Simulation summary

r2SCAN+rVV10 predicts that TbScS3 [Pnma] has a crystallographic density Dx of 4.73 g/cm³ and a formation energy ΔEcp relative to the most competing phases of 2 meV per atom. r2SCAN gives tetragonal La₁₀Sn₄O₃ [I4/mmm, tetragonal] a crystallographic density Dx of 6.80 g/cm³, a formation energy ΔEcp relative to the most competing phases of 23 meV per atom, an atomization energy per atom of 5.17 eV atom⁻¹ and a density of states at the Fermi energy of 0.87 per eV per atom. r2SCAN predicts that tetragonal Mn₂Pt₉Sb [P4/mmm, tetragonal] has a bulk modulus K of 219 GPa. r2SCAN gives the cubic YZr₂Sn(331) surface [Fm-3m, cubic] (remark: perhaps lowered by a distortion) a surface energy γ of 0.96 J m⁻². r2SCAN gives the (121) surface of Sr2GaTaO6 [I4/m] (remark: may be polar) a surface energy γ of 1.89 J m⁻². r2SCAN predicts that MoAlB MAB phase [Cmcm, orthorhombic] has a 300 K resistivity of 8-nm-wide square nanowires from r2SCAN, corrected for spin-orbit interaction where applicable of 23.7 μΩ·cm, a Drude relaxation time at room temperature (r2SCAN, with any spin-orbit correction) of 23.1 fs, an electrical resistivity due to phonon scattering at 77 K in the Ziman approximation, using r2SCAN with any correction for spin-orbit interaction of 1.81 μΩ·cm, an unscreened plasma frequency (r2SCAN, spin-orbit corrected where applicable) of 3.14 eV, a (1/ρ)(dρ/dT) of the phonon-limited resistivity at room temperature in r2SCAN with any SOC correction of 0.439 % per K and a resistivity along the most resistive direction divided by that along the least resistive (r²SCAN, any spin-orbit correction included) of 6.47. r2SCAN gives the orthorhombic NaAg₂In₅(001) surface [Immm, orthorhombic] a WF of 3.73 eV. r2SCAN+U gives rhombohedral Na₃Co₃MnO₈ [R-3m, rhombohedral] a bulk modulus K of 128 GPa. HSE06 predicts that tetragonal BaAg₂GeS₄ [I-42m, tetragonal] has a theoretical smallest valence-to-conduction band separation at the same k-point of 2.23 eV, a theoretical SOC-corrected band gap of 1.70 eV, a crystallographic density Dx of 4.81 g/cm³ and a formation energy ΔEcp relative to the most competing phases of -44 meV per atom. When it is measured, the band gap is 2.12 eV (tetragonal) and the density is 4.898 g/cm³ (tetragonal, calculated from X-ray cell). an index that was given by hand predicts that rhombohedral VWMnCo₉ [R3m, rhombohedral] (gap: HSE06) (remark: with an index that was given by hand) has a best focus (BF) difference between two pitches on the photomask of 10.2 nm, a thickness for OD 3 at 193 nm of 79 nm, a dense L/S contrast of the mask of 96.0 %, an optical constant n of the film at a wavelength of 193 nm of 1.24 and an extinction coefficient κ of the film at a wavelength of 193 nm of 1.40. r2SCAN+rVV10 gives rhombohedral K₂TlGdI₆ [R3, rhombohedral] (remark: without LO-TO splitting) a highest optical phonon frequency at Γ of 132 cm-1. r2SCAN+rVV10 gives tetragonal MgBe₂N₂ [I4/mcm, tetragonal] a magnetic moment per atom of 0.00 μB/atom. r2SCAN predicts that the (110) face of cassiterite (SnO₂) has an ionization energy of 7.68 eV. Measurements on SnO2 (rutile, P42/mnm) find an ionisation energy of 8.5 eV. PBE0, of the electrons alone, at long wavelengths gives La3YO6 [R-3] a n_max − n_min of 0.024 and a RI of 1.921. r2SCAN predicts that monoclinic Ga₂Te₃ [Cc, monoclinic] has a high-frequency dielectric constant ε∞ of 9.63, a lowest optical phonon frequency at Γ of 41 cm-1, a maximum phonon frequency ω_max at Γ (with NAC) of 240 cm-1 and a mean infrared-active phonon frequency of 84 cm-1. Meep, on r2SCAN predicts that hexagonal GdZnAl [P6₃/mmc, hexagonal] has a wire-grid polarisation extinction ratio for 365 nm light of 27.4 dB and a pass-axis transmittance of the wire grid at 365 nm of 65 %. Meep, on r2SCAN predicts that orthorhombic GdIrGe [Pnma, orthorhombic] has a dense L/S contrast of the mask of 95.9 % and a best focus (BF) difference between two pitches on the photomask of 5.6 nm. r2SCAN gives tetragonal RbSn [I4₁/acd, tetragonal] a bulk modulus K of 13 GPa. Meep, on r2SCAN gives C15 ZrV2 [Fd-3m] a wire-grid polarisation extinction ratio for 365 nm light of 31.8 dB and a pass-axis transmittance of the wire grid at 365 nm of 68 %. r2SCAN+rVV10 predicts that hexagonal BaCeN₂ [P6₃/mmc, hexagonal] has a magnetic moment per atom of 0.00 μB/atom. r2SCAN+rVV10 gives the hexagonal ZnIn₂S₄(0001) surface [P-3m1, trigonal] a surface energy γ of 0.13 J m⁻². r2SCAN+rVV10 predicts that the (123) surface of AgCuHgGeTe4 [I-4] has a surface energy γ of 0.46 J m⁻². PBEsol, with the gap widened to HSE06's gives orthorhombic InSbS₃ [Pnma, orthorhombic] a high-frequency dielectric constant with the band gap corrected to the HSE06 value of 8.8 and a static dielectric constant ε0 with a scissor correction to the HSE06 gap of 25.8. the Bethe-Salpeter equation for an X-ray absorption spectrum (on r2SCAN's bands) predicts that orthorhombic Sr₃SiO [Pnma, orthorhombic] has a BSE-calculated cross-section σ at the first peak of the oxygen K-edge NEXAFS spectrum of 1.62 Mb. Meep, on r2SCAN predicts that orthorhombic PbNbO₃ [Imma, orthorhombic] has a wire-grid polarisation extinction ratio for 248 nm light of 37.6 dB and a pass-axis transmittance of the wire grid at 248 nm of 35 %. HSE06 gives rhombohedral GeI₂ [R-3m, rhombohedral] a theoretical band gap Eg of 2.59 eV. In experiments on GeI2 (P-3m1), the band gap is 2.59 eV (optical measurement). r2SCAN gives the tetragonal Pb₂PtO₆(110) surface [P4₂/mnm, tetragonal] a surface energy γ of 1.06 J m⁻². PBEsol, with HSE06's band energies gives tetragonal CuAl₃Sb₂Te₂ [P-4m2, tetragonal] a p-type weighted mobility μp(md*/m0)^(3/2) of 120 cm2/V·s and a hole mobility perpendicular to the c axis in a tetragonal, trigonal or hexagonal crystal of 380 cm2/V·s. r2SCAN predicts that the orthorhombic Sc₄MgIn₃(111) surface [Pmma, orthorhombic] (remark: perhaps lowered by a distortion) has a surface energy γ of 1.24 J m⁻². r2SCAN predicts that the orthorhombic La₅Bi₄Se(103) surface [Immm, orthorhombic] has a WF of 3.30 eV. Boltzmann equation in r2SCAN+rVV10 gives chalcopyrite AgGaTe₂ (temperature: 300) an average κL at room temperature (BTE, r2SCAN) of 1.57 W/(m·K), a lattice contribution to the thermal conductivity along the least conducting axis at room temperature, calculated by solving the BTE with the r²SCAN functional of 1.52 W/(m·K), a lattice thermal conductivity anisotropy ratio κ_max/κ_min at room temperature (BTE, r2SCAN) of 1.05, a mean fractional phonon linewidth at room temperature from r²SCAN Boltzmann transport calculations of 3.32 % and an off-diagonal share of the lattice thermal conductivity at room temperature from r2SCAN Boltzmann transport of 5.75 %. Experiment gives it a thermal conductivity of 1.94 W/(m K) (polycrystal, 295 K, laser flash). r2SCAN+rVV10 predicts that monoclinic AgHg₂GaSe₂S₂ [Cm, monoclinic] has a G-modulus of 14 GPa and a Young's modulus (Y) of 38 GPa.